Computed values

We ran r2SCAN+rVV10 on CdPbSe4Sn2 (C2/m, No. 12) ((010) biaxial strain, ε = -1.5%) and found that its calculated minimum vertical band gap is 0.699 eV.
When W3SiGe5 (C2) is calculated with PET-MAD-S 1.6 (machine-learned potential), the lowest Γ-point phonon frequency excluding acoustic modes (imaginary reported as negative) is 119.6 cm-1.
We ran r2SCAN+D3(BJ)-ATM on 4Hb-tantalum disulphide ((0001) biaxial strain, ε = -0.5%) and found that its mean atomic volume is 19 Å3/atom. Experiment gives unstrained TaS2 (Fmm2) a volume of 35.06 Å³/atom (diffraction).
When HfSeTe (P3m1) (at 4.5 GPa) is calculated with LDA (VWN), the electronic DOS in a window of about ±0.2 eV centered on the Fermi energy is 0.260 states/eV per atom and the mean Fermi velocity ⟨vF⟩ is 4.294 10⁵ m/s.
When CHfNTa (Pmma, No. 51) (at the lattice parameters of HfZrCN) is calculated with r2SCAN meta-GGA, the λ is 0.748 and the 300 K electron mean free path is 3.715 nm.
When Hf2Se8SnZr (C2/m, No. 12) is calculated with rVV10, the formation energy from the elements is -1.0 eV per atom.
When AlNbTaV3 (R3m, No. 160) is calculated with BEEF-vdW, the electronic DOS in a window of about ±0.4 eV centered on the Fermi energy is 1.130 states/eV per atom and the mixing energy relative to Nb2V3Al and Ta2V3Al in the R-3m structure is 0.505 meV atom⁻¹.
When half-Heusler PdSbY is calculated with HSE06 hybrid DFT, the calculated minimum vertical band gap is 1.359 eV.
We ran DFT (PBEsol) on wurtzite CdSe (P63mc) (+0.8% biaxial strain in the (11-20) plane) and found that its strain energy per atom is 0.593 meV atom⁻¹ and its mean biaxial stress (tension positive) is 0.566 GPa.
When ordered AlP0.5As0.375Sb0.125 (P3m1, No. 156) is calculated with HSE06 hybrid DFT, the formation energy from the elements is -0.6 eV per atom.
We ran PET-OMAD-S (machine-learned potential) on CdHgMgSe3 (P-4m2, No. 115) and found that its elastic stiffness c44 is 20.13 GPa, its ν (Hill average) is 0.373, its longitudinal wave velocity of the polycrystalline aggregate is 3.399 km s⁻¹, its aggregate shear-wave velocity VS is 1.530 km s⁻¹ and its θD from elastic constants is 169.8 K.
We ran r2SCAN meta-GGA on Sr2AlFeO6 (Fm-3m) (remark: not the ground state) and found that its mean atomic volume is 11 Å3/atom.